According to PET-OMAD-S+D3(BJ) (machine-learned potential), indium antimonide-I (+1% [110] uniaxial strain) has a lowest optical phonon at the zone centre (negative if imaginary) of 181.4 cm⁻¹, a mean lattice thermal conductivity at 300 K of 12.95 W/(m K) and a mean lattice thermal conductivity at 300 K with a single isotope of each element of 13.03 W/(m K). Experimentally, unstrained InSb (F-43m) has a thermal conductivity of 0.17 W/(cm K), or 17 W/(m K) (273 K).
At the MS-B86bl level, CoNi3Al2 [P2/m] (remark: doubtful: it includes the strain energy of another functional's geometry) shows an energy of formation of -0.46 eV per atom.
At the PET-OMAD-S (machine-learned potential) level, HgCu [P-6m2] shows an elastic constant C44 of 40.06 GPa, a Poisson's ratio (Hill average) of 0.416, a longitudinal speed of sound in a polycrystal of 3.059 km/s, a transverse speed of sound in a polycrystal of 1.159 km/s and an elastic Debye temperature of 154.4 K.
At the r2SCAN meta-GGA level, Rb2PdH6 [Fm-3m] (at 3 GPa) shows a lattice constant a of 8.132 Å, a density of 3.501 g/cm³, a mean distance to the nearest neighbour of 1.908 Å and a mean distance from the Rb site to its 12 nearest neighbours of 2.904 Å.
According to r²SCAN+rVV10, Ba2HfS4 [I4/mmm] has a median energy of the optical transitions of 5.433 eV.
According to mTASK, MgSnP2O8 [C2/m] (under biaxial strain of -1.5% in the (100) plane) has a calculated band gap of 5.08 eV.
At the r2SCAN meta-GGA level, ordered In0.25Ga0.5Al0.25P [P-42m] shows a volume of 21.6 Å³ per atom.
According to MS-PBEl, ordered AlP0.25As0.75 [R3m] (biaxially strained by +2% in the (0001) plane, cell otherwise fixed) has a calculated band gap of 1.81 eV.
At the rSCAN level, CsCl-type cobalt monosilicide (under biaxial strain of -0.75% in the (001) plane) shows a largest spin moment on one atom of 0.957 μB.
At the r2SCAN meta-GGA level, ordered Si0.5Ge0.5 [P63mc] shows a density of 3.927 g/cm³, a mean distance to the nearest neighbour of 2.397 Å, a lattice constant a of 3.913 Å, a lattice constant c of 12.85 Å and a mean distance from the Si site to its 4 nearest neighbours of 2.400 Å.
At the r²SCAN+D3(BJ) level, α-arsenic triselenide (-1% [001] uniaxial strain) shows a longest distance from As to its first shell of neighbours of 2.443 Å and a mean transverse strain of 0.367 %.
According to HSE06 hybrid DFT, Ca2ScNbO6 [R-3] has a volume of 12.3 Å³ per atom.
At the SevenNet-0 (machine-learned potential) level, CuMoF6 [R-3] (remark: doubtful: it relaxed to a cell whose proportions differ from the given one's by over 8%) shows a lowest optical phonon at the zone centre (negative if imaginary) of -107.0 cm⁻¹.
At the r2SCAN meta-GGA level, PdIr7Si4 [I-42m] shows an energy of formation of -0.56 eV per atom.
At the HSE06 hybrid DFT level, wurtzite CdS [P63mc] (+4.5% biaxial strain in the (0001) plane, other dimensions held) shows a calculated smallest direct gap of 1.924 eV. Experimentally, unstrained CdS (P63mc) has a band gap of 2.4 eV (295 K).
At the r2SCAN meta-GGA level, Zn4S3Se [R3m] shows an energy of formation of -0.95 eV per atom.
At the r2SCAN meta-GGA level, Rb6Au2IBr3 [C2] shows a mean electron mass of 0.76 electron masses.
At the HSE06 hybrid DFT level, CaMn2P2 [P-3m1] (+0.75% [0001] uniaxial strain) (remark: doubtful) shows a volume of 21.2 Å³ per atom.
According to PET-OMAD-S (machine-learned potential), Ba4SbSe2Br [I4/mmm] has a shear modulus (Hill average) of 17.05 GPa, a Young's modulus (Hill average) of 43.20 GPa, an elastic constant C11 of 77.87 GPa, an elastic constant C12 of 9.69 GPa, an elastic constant C13 of 8.87 GPa and an elastic constant C33 of 67.88 GPa.
At the DFT (PBEsol) level, ordered Ti2Ge0.5Si0.5C [P-6m2] shows an elastic constant C33 of 328.7 GPa, an elastic constant C44 of 143.5 GPa, a Poisson's ratio (Hill average) of 0.210, a longitudinal speed of sound in a polycrystal of 8.133 km/s, a transverse speed of sound in a polycrystal of 4.925 km/s and an elastic Debye temperature of 693.0 K.
According to DFT (PBEsol), TaMoAs2 [Imm2] (under biaxial strain of -2% in the (100) plane) has a volume of 16.1 Å³ per atom.
At the HSE06 hybrid DFT level, lead tungstate [Cmcm] shows a calculated smallest direct gap of 2.449 eV and a hole mass (harmonic mean over directions) of 0.871 m_e. In the lab, PbWO4 (I41/a) shows a band gap of 4.7 eV (thermoluminescence and photocurrent).
According to HSE06 hybrid DFT, Ca2Zn3S4Se [I-4m2] has a calculated smallest direct gap of 3.145 eV and a hole mass (harmonic mean over directions) of 1.359 m_e.
According to HSE06 hybrid DFT, Sc2Ni2Ge [Immm] (biaxially strained by +3% in the (010) plane, cell otherwise fixed) has a lowest optical phonon at the zone centre (negative if imaginary) of 114.1 cm⁻¹.
At the BEEF-vdW level, AgInSn [I4mm] (remark: doubtful) shows a density of states within about 0.2 eV of the Fermi level of 0.496 states/eV per atom and a mean Fermi velocity of 9.971 10⁵ m/s.
At the HSE12s level, LaCo2Sb2 [Fmmm] (remark: doubtful: it relaxed to a cell whose proportions differ from the given one's by over 8%) shows a volume of 23.2 Å³ per atom.
At the Stillinger-Weber (force field) level, ordered Cd0.6Hg0.4Se0.2Te0.8 [R3m] shows a volume of 32.6 Å³ per atom.
According to r2SCAN meta-GGA, hexagonal lithium peroxide [P63/mmc] (+1.5% shear, axes [0001] and [11-20]) has a lowest optical phonon at the zone centre (negative if imaginary) of 135.5 cm⁻¹, a mean electronic relative permittivity of 2.878 and a long-wavelength refractive index (mean over directions) of 1.697.
According to r2SCAN meta-GGA, ordered Cd0.5Zn0.5Al2O4 [R3m] has an energy of formation of -2.68 eV per atom.
According to r2SCAN meta-GGA, In3Ga3AlAs7 [R3m] has a lowest optical phonon at the zone centre (negative if imaginary) of 28.91 cm⁻¹.
According to r2SCAN meta-GGA, AlY2LuO6 [P3m1] has an energy of formation of -3.46 eV per atom.
According to DFT-LDA, Cu3AlS4 [I-42m] (remark: doubtful: it includes the strain energy of another functional's geometry) has an energy of formation of -0.61 eV per atom.